compound & symmetry & case & method & V/N [A^3/atom] & experiment \\
\hline
RhNb$_{3}$ & P4/mmm & - & LDA & 16.1 & RhNb3 (Pm-3n): volume 16.73 Å³/atom (diffraction) \\
sodium nitrite & Imm2 & - & vdW-DF3-opt2 & 13.2 & volume 13.00 Å³/atom (30 K, diffraction) \\
Sn$_{2}$AgPd$_{2}$ & P-3m1 & - & WC & 19.7 & - \\
Zn$_{2}$CdTe$_{3}$ & P3m1 & - & r²SCAN & 30.7 & - \\
MnCoCaGe$_{2}$ & I-4m2 & - & PET-OMat-S (machine-learned potential) & 17.1 & - \\
La$_{6}$N$_{2}$O$_{2}$Se$_{3}$S & Cm & - & SevenNet-0 (machine-learned potential) & 24.0 & - \\
NiCuGe$_{4}$ & R-3m & - & SevenNet-l3i5 (machine-learned potential) & 16.4 & - \\
PtV$_{3}$Hf$_{2}$ & R-3m & - & GGA-PBEsol & 15.9 & - \\
Sn$_{2}$AsS & R-3m & -3.6% [11-20] uniaxial strain & LDA & 22.5 & - \\
Al$_{3}$GaAs$_{2}$PSb & Pm & - & PET-OMat-S (machine-learned potential) & 24.5 & - \\
Te & P3121 & at 0.5 GPa & GGA-PBEsol & 31.6 & Te (P3121) at ambient pressure: volume 34.00 Å³/atom (diffraction) \\
HgRb$_{2}$Se & Fm-3m & - & vdW-DF2 & 37.7 & - \\
Hg$_{4}$BeSe$_{5}$ & I-4 & - & PET-OMat-S+D3(BJ) (machine-learned potential) & 26.3 & - \\
Pr2Ag2ZnHgGa4 & C222 & - & PET-OMat-S (machine-learned potential) & 21.1 & - \\
Zn$_{4}$MgSe$_{3}$Te$_{2}$ & Cm & under biaxial strain of +1% in the (001) plane & r²SCAN & 26.0 & - \\
Zn$_{3}$CdTeS$_{3}$ & Amm2 & - & r²SCAN & 23.1 & - \\